Calculations on InP (spin polarisation off) with HSEsol yield a cell volume per atom of 25.0 A^3/atom. In experiments on InP (F-43m), the volume is 25.03 Å³/atom (diffraction).